Simulation summary

According to HSE06, SrGa$_{2}$S$_{4}$ [No. 70] has a theoretical smallest direct gap of 4.01 eV and a theoretical electronic band gap E$_{g}$ with SOC included of 3.99 eV. Experiment gives it a band gap of 4.4 eV (orthorhombic). At the HSE06 level, BaMgAsH [No. 156] shows a theoretical smallest direct gap of 2.92 eV and a theoretical electronic band gap E$_{g}$ with SOC included of 2.43 eV. According to HSE06, C$_{14}$H$_{14}$O$_{6}$ [No. 2] has a theoretical smallest direct gap of 2.45 eV and a theoretical electronic band gap E$_{g}$ with SOC included of 2.45 eV. According to r²SCAN, AgBiF$_{5}$ [No. 15] has a theoretical smallest direct gap of 0.75 eV and a theoretical electronic band gap E$_{g}$ with SOC included of 0.63 eV. At the HSE06 level, C9H3FMn2O6 [C2/c] shows a theoretical smallest direct gap of 3.80 eV. According to HSE06, Cs$_{2}$SrCu$_{2}$H$_{6}$ [No. 166] has a theoretical smallest direct gap of 2.98 eV and a theoretical electronic band gap E$_{g}$ with SOC included of 2.93 eV. According to r2SCAN+rVV10, AgIn$_{5}$Te$_{8}$ [No. 5] has a theoretical smallest direct gap of 0.54 eV and a theoretical electronic band gap E$_{g}$ with SOC included of 0.38 eV. Experiment gives AgIn5Te8 (alloy, I-42m) a band gap of 0.99 eV (UV-vis absorption). At the HSE06 level, BaCa$_{3}$Se$_{4}$ [No. 123] shows a theoretical smallest direct gap of 2.80 eV, a theoretical electronic band gap E$_{g}$ with SOC included of 2.63 eV and a theoretical direct gap E$_{g}$,dir with spin-orbit coupling included of 2.63 eV.